Computed values

PdZn [Pmmn] by HISS => volume 14.6 Å³/atom [measured: PdZn (P4/mmm): volume = 14.06 Å³/atom (diffraction)]
Cs2PtBi2 [Cmcm] by DFT (PBEsol) => volume 39.6 Å³/atom
monoclinic C₆H₁₁Cl₃O₂ [P2₁/c], under 4 GPa by PET-MAD-S 1.6+D3(BJ) (machine-learned potential) => volume 8.4 Å³/atom [measured: C6H11Cl3O2 (P21/c) at ambient pressure: volume = 11.32 Å³/atom (223 K, diffraction)]
cubic NaBaCdSb [P-43m] by r2SCAN meta-GGA => volume 33.4 Å³/atom
hexagonal MoPtTe₄ [P-6m2] by r²SCAN+rVV10 => volume 26.0 Å³/atom
rhombohedral Zr₃WSe₆ [R-3] by DFT (PBEsol) => volume 21.1 Å³/atom
monoclinic Ni₃Ag₆In₂ [C2/m] by r2SCAN meta-GGA => volume 15.9 Å³/atom
cubic WS₃ [Pm-3m], -0.5% [111] uniaxial strain by DFT-LDA (remark: doubtful: the k-mesh, or the interpolation on it, may be too coarse) => volume 24.6 Å³/atom
ZrV3 [P4/nmm] by DFT (PBEsol) => volume 15.4 Å³/atom
triclinic C₁₂H₇NO₃ [P-1], under 2 GPa by r²SCAN+D3(BJ) => volume 8.7 Å³/atom [measured: C12H7NO3 (P-1) at ambient pressure: volume = 10.20 Å³/atom (293 K, diffraction)]
monoclinic C₁₈H₁₀Cl₂N₂O₄ [P2₁/c], under 6 GPa by MACE-MPA-0+D3(BJ) (machine-learned potential) (remark: doubtful: it relaxed to a cell whose proportions differ from the given one's by over 8%) => volume 9.0 Å³/atom [measured: C18H10Cl2N2O4 (P21/c) at ambient pressure: volume = 10.73 Å³/atom (300 K, diffraction)]
hexagonal Cs₂Zn₂AsP [P-6m2] by DFT (PBEsol) => volume 28.7 Å³/atom
C20H10N2 [P-1], at 2 GPa by r²SCAN+D3(BJ) => volume 8.9 Å³/atom [measured: C20H10N2 (P-1) at ambient pressure: volume = 10.24 Å³/atom (100 K, diffraction)]
CoPdB2 [P21/c], -1% uniaxial strain along [010] by DFT (PBEsol) => volume 8.9 Å³/atom
trigonal VSnPtSe₆ [P3m1] by rev-vdW-DF2 => volume 22.5 Å³/atom
In3B3As4Sb2 [P3m1] by AM05 => volume 22.1 Å³/atom
orthorhombic Co₂Pt₂NiAl₅ [Amm2], -1.2% [010] uniaxial strain by DFT (PBEsol) => volume 12.6 Å³/atom
CoNi6Sb [P4/mmm], +1% biaxial strain in the (110) plane by r2SCAN meta-GGA => volume 11.8 Å³/atom
orthorhombic Co₅Ni₃ [Cmmm] by DFT (PBEsol) => volume 10.4 Å³/atom
trigonal Ta₂WSi₃C₆ [P3m1] by LAK => volume 12.2 Å³/atom
InAlS2 [Cm] by DFT (PBEsol) => volume 23.4 Å³/atom
monoclinic Br [C2/m], under 6 GPa by HSE06+D3(BJ) => volume 25.3 Å³/atom [measured: Br (Cmce) at ambient pressure: volume = 32.25 Å³/atom (80 K, diffraction)]
trigonal HfSnTe₄ [P-3m1] by rev-vdW-DF2 => volume 30.9 Å³/atom
orthorhombic Nb₅In₃ [Cmmm] by HISS => volume 18.8 Å³/atom
rhombohedral Cd₂AuZn₃ [R-3m], (0001) biaxial strain, ε = +1% by r2SCAN meta-GGA => volume 17.3 Å³/atom
tetragonal BeOsSi [I4mm] by DFT (PBEsol) => volume 11.3 Å³/atom
tetragonal Ag₂MgSiO₄ [I-4], under 8 GPa by PET-MAD-S 1.6 (machine-learned potential) => volume 12.2 Å³/atom
AuSnSb [P4/nmm] by PET-MAD-S 1.6 (machine-learned potential) => volume 26.0 Å³/atom
tetragonal Ag₄Al₃ [I4mm], (001) biaxial strain, ε = +1.2% by DFT (PBEsol) => volume 16.4 Å³/atom
orthorhombic Al₅Sb₃Se₃ [Pmm2] by r2SCAN meta-GGA => volume 28.5 Å³/atom
monoclinic C₈H₆Se₂ [P2₁/c], under 1 GPa by r²SCAN+D3(BJ) => volume 11.2 Å³/atom
Ni3Co4 [I4/mmm] by DFT (PBEsol) => volume 10.5 Å³/atom